DFT-r2SCAN run on Hf₂FeIr₅B₂ (space group P4/mbm) finished: calculated band gap = 0.00 eV
r2SCAN+rVV10 run on Sr3Tc2O7 (space group I4/mmm) finished: volume = 13.2 Å³ per atom
G0W0 with the Bethe-Salpeter equation (from r2SCAN) run on Ba5Ta4O15 (space group P-3m1) finished: calculated optical gap by G0W0 and the Bethe-Salpeter equation = 4.53 eV, energy of the lowest direct exciton by G0W0 and the Bethe-Salpeter equation = 4.56 eV, calculated binding energy of the exciton that the optical gap counts = 0.56 eV [measured: band gap = 4.5 eV (powder, diffuse reflectance)]
r2SCAN+U run on LiMn₂O₂(AsO₄) (space group P1̄) finished: density = 4.42 g/cm³, energy above competing phases = 23 meV/atom
DFT-r2SCAN run on Na₂FeSiS₄ (space group I222) finished: volume = 26.9 Å³ per atom
r2SCAN+rVV10 run on Cs2S2O3·H2O (space group C2/m) finished: net magnetic moment = 0.00 μB per atom
DFT-r2SCAN run on Ba₂CrNbO₆ (space group Fm3̄m) finished: formation energy = -3.06 eV per atom
DFT-r2SCAN run on RbKSrWO₅ (space group C2/m) finished: density = 5.29 g/cm³, energy above competing phases = 41 meV/atom, cohesive energy = 5.31 eV/atom
DFT-r2SCAN run on LiLaS₂ (space group R3̄m) finished: volume = 23.2 Å³ per atom
r2SCAN+U run on rutile MnF₂ (space group P4₂/mnm) finished: net magnetic moment = 0.00 μB per atom
DFT-r2SCAN run on CaAl₂O₄ (space group P1̄) finished: volume = 10.8 Å³ per atom [measured: CaAl2O4 (P21/c): volume = 12.73 Å³/atom (diffraction)]
r2SCAN+rVV10 run on K₃Mn₂OsH₉ (space group P6₃/mmc) finished: formation energy = -0.23 eV per atom
r2SCAN+rVV10 run on Na2US3 (space group C2/m) (remark: the magnetic order is undecided) finished: largest atomic moment = 1.93 μB, magnetisation = 0.17 T, size of the spin polarisation at Fermi level = 100 %, lead of parallel spins over the best other order = 0.0 meV per magnetic atom
r2SCAN+rVV10 run on Tl₂CuBeCl₆ (space group P2₁/m) finished: density = 4.60 g/cm³, energy above competing phases = 20 meV/atom, cohesive energy = 3.31 eV/atom
r2SCAN+U run on FeGeVO₅ (space group C2/c) finished: volume = 11.9 Å³ per atom
PBEsol+DMFT at 600 K, paramagnetic run on CrCl₃ (space group P6₃/mcm), double counting: following, kelvin: 600 finished: gap of the paramagnet by DMFT = 1.7 eV, paramagnet's largest lasting local moment along one axis by DMFT = 3.0 μB, largest instantaneous local moment along one axis by DMFT = 3.18 μB [measured: CrCl3 (monoclinic layered, C2/m): optical gap = 3.1 eV (optical transmission)]
DFT-r2SCAN run on TaMoC (space group P21/c) finished: shear modulus = 150 GPa, Young's modulus = 386 GPa
DFT-r2SCAN run on AlSiO₂(PO₄) (space group P1) finished: density = 2.62 g/cm³, cohesive energy = 6.05 eV/atom
a study of an altermagnet's splitting in HSE06 (with r2SCAN+U's k-mesh correction) run on CdMnCl₄ (space group Fdd2) finished: mean altermagnetic splitting in HSE06 = 0.052 eV
DFT-r2SCAN run on AlSiP₃ (space group Pnma) finished: density = 2.65 g/cm³, energy above competing phases = 76 meV/atom, cohesive energy = 4.00 eV/atom
DFT-r2SCAN run on Y₄PtGa₁₂ (space group Im3̄m) finished: density = 7.31 g/cm³, energy above competing phases = 0 meV/atom, cohesive energy = 3.98 eV/atom, states at Fermi level = 0.19 per eV per atom
r2SCAN+rVV10 run on V₂P₂O₇ (space group C2/m) finished: volume = 11.0 Å³ per atom
DFT-HSE06 run on CsInH₂ (space group Cmcm) finished: calculated least direct gap = 1.45 eV
DFT-r2SCAN run on Li₂BaSn (space group Pmmn) finished: net magnetic moment = 0.00 μB per atom